formula	space group	system	theory	remark	result	experimental value
Zn3Mg3S2Se2Te2	P1	-	DFT-r2SCAN	-	E_f -1.04 eV atom⁻¹	-
TiIn2ZnO6	R3	-4.5% strain applied along the [0001] axis	DFT-PBEsol	without LO-TO splitting	highest-frequency Γ mode without LO–TO splitting 669 cm-1	-
Al2RuZr	F-43m	-	WC	-	calculated electronic band gap 0.27 eV	-
Zr3Mn2Pd	P4/mmm	-	DFT-HSE06	-	near-Fermi-level density of states (DOS, window half-width ≈ 0.2 eV) 0.229 states/eV per atom	-
AlAgGeS4	I-4	-	MACE-MPA-0 (machine-learned potential)	-	cell volume per atom 22.7 Å^3/atom	-
HfSn2SiO6	R3	-	TASK	-	hole conductivity effective mass (directional harmonic mean) 0.488 m₀	-
SnTaBa2O6	P4/mmm	pressurized to 12 GPa	DFT (LDA)	-	near-Fermi-level density of states (DOS, window half-width ≈ 0.2 eV) 0.284 states/eV per atom	-
Rh4Co	C2/m	-	DFT-r2SCAN	-	near-Fermi-level density of states (DOS, window half-width ≈ 0.4 eV) 1.240 states/eV per atom; spin polarisation of the electronic states near the Fermi level -10.26 %; largest single-site spin moment (m_max) 2.144 μ_B	-
full-Heusler Co2FeGe	-	-1.2% strain applied along the [110] axis	DFT-HSE06	-	magnetization M 1.50 μ_B/atom	unstrained Co2FeGe (Heusler, Fm-3m): saturation moment per atom 1.48 μB
BiLuO4	C2/c	-	BEEF-vdW	-	hole conductivity effective mass (directional harmonic mean) 2.894 m₀	-
TiTeH2	Cm	-	PET-MAD-S 1.6 (machine-learned potential)	-	highest Γ-point phonon frequency of the simulation cell 1200 cm-1	-
CuPdSr2	R3m	-	DFT-PBEsol	-	cell volume per atom 31.1 Å^3/atom	-
wolframite-type MgWO4	P2/c	-	r2SCAN+rVV10	-	cell volume per atom 10.8 Å^3/atom	volume 10.98 Å³/atom (diffraction)
Mo2Nb	Cmmm	-	DFT-HSE06	doubtful: it includes the strain energy of another functional's geometry	E_f -0.11 eV atom⁻¹	-
SnZn2S4	I-42m	-	DFT-HSE06	-	E_f -0.71 eV atom⁻¹	-
PdCo3Ni2	P-6m2	under biaxial strain of -1.5% in the (11-20) plane, other dimensions fixed	vdW-DF-C09	-	magnetization M 1.13 μ_B/atom	-